DFT results

Calculations on CGe5Pb2Si4 (P3m1) (at 3 GPa) with r2SCAN+rVV10 yield a volumetric strain of -5.079 %.
With PBE, we obtain for BiLi2NbO6 (R-3) (on the lattice of Li2TaNbO6) an average nearest-neighbor distance of 1.922 angstrom and a mean distance between the bismuth site and the 6 closest atoms of 2.094 angstrom.
With r2SCAN+D3(BJ), we obtain for MoS4Sn (P-6m2) (remark: doubtful: the gap is so narrow that the bands may be inverted) an electron effective mass m* of 0.55 m_0.
With PBE, we obtain for tantalum(V) oxide (Pmmn) (-0.5% biaxial strain in the (010) plane) a V/N of 14.1 Å³ per atom. Measurements on unstrained Ta2O5 (Pmmm) find a volume of 12.73 Å³/atom (diffraction).
Calculations on GaAlPSb (Pmm2) with WC yield a calculated direct band gap of 0.327 eV.
Calculations on N11Na3V6 (P4bm) (at 2.5 GPa) with PBEsol yield a calculated direct band gap of 1.200 eV.
With PBE, we obtain for scandium orthoaluminate (Cm) (+1% biaxial strain in the (100) plane) an a-axis length of 12.53 angstrom, a unit-cell parameter b of 3.172 angstrom, a cell parameter along the c axis of 6.022 angstrom, a mass density of 3.441 g/cm^3, an average nearest-neighbor distance of 1.881 angstrom and a shortest O–neighbor distance in the first coordination shell of 1.830 angstrom. Measurements on unstrained ScAlO3 (perovskite, Pnma) find a density of 4.28 g/cm³.
Calculations on Ge2Sc2Te5 (P-3m1) (-2.4% biaxial strain in the (0001) plane) with LDA yield a strain energy of 9.862 meV/atom and an average in-plane normal stress (+ tensile, − compressive) of -2.511 GPa.
With HSE06@PBE, we obtain for Ge2HfO8Zr (P2) (+1% biaxial strain in the (100) plane) a calculated E_gap of 5.43 eV.
Calculations on CoCu (R-3m) (+1.5% uniaxial strain along [11-20], other dimensions held) with PBE yield a magnetic moment of 0.79 μB per atom.
With GW (G0W0@PBE), we obtain for CsCl-type RbI (Pm-3m) (+2% biaxial strain in the (001) plane, other dimensions held) a calculated direct band gap of 5.655 eV. When unstrained RbI (rocksalt, Fm-3m) is measured, the band gap is 6.1 eV.
Calculations on Be5Hf (P6/mmm) with vdW-DF-cx yield a V/N of 10.2 Å³ per atom.
With MACE-MPA-0 (machine-learned potential), we obtain for Ni2Cu3 (C2/m) (+1% biaxial strain in the (001) plane) a V/N of 11.6 Å³ per atom.
With optB88-vdW, we obtain for In4SSe3 (P3m1) an E_form of -0.59 eV/atom.
With rev-vdW-DF2, we obtain for h-boron nitride (+1% biaxial strain in the (0001) plane) a strain energy of 5.696 meV/atom and an average in-plane normal stress (+ tensile, − compressive) of 10.29 GPa.
With HSE06, we obtain for a sheet of CrOBr a calculated E_gap of 3.01 eV.
With revTPSS, we obtain for MgPbGe2N4 (Cm) (at 8 GPa) (remark: doubtful) a hole effective mass (harmonic mean over directions) of 0.638 m_0.
Calculations on Be2Cd4SeTe5 (Pmm2) with GLLB-SC yield a hole effective mass (harmonic mean over directions) of 0.270 m_0.
Calculations on InN4Sc2Y (P1) with PBEsol yield a hole effective mass (harmonic mean over directions) of 0.380 m_0.
With GW (G0W0@PBE), we obtain for Sb2Se2Te (R-3m) (+3% biaxial strain in the (0001) plane, other dimensions held) a calculated direct band gap of 0.403 eV.
Calculations on LaNO2Zr (I2_12_12_1) with SCAN yield a calculated E_gap of 2.66 eV. Experiment gives LaNO2Zr (Pnma) a band gap of 2.8 eV.
With PBEsol, we obtain for LiBiHfTiO6 (F-43m) (at 9 GPa) a V/N of 11.8 Å³ per atom.
With PBE, we obtain for AlN2Y (P-4m2) a hole effective mass (harmonic mean over directions) of 1.228 m_0.
With PET-OMAD-S (machine-learned potential), we obtain for MoP (P-6m2) a V/N of 14.1 Å³ per atom. Experimentally, MoP (P-6m2) has a volume of 14.35 Å³/atom (diffraction).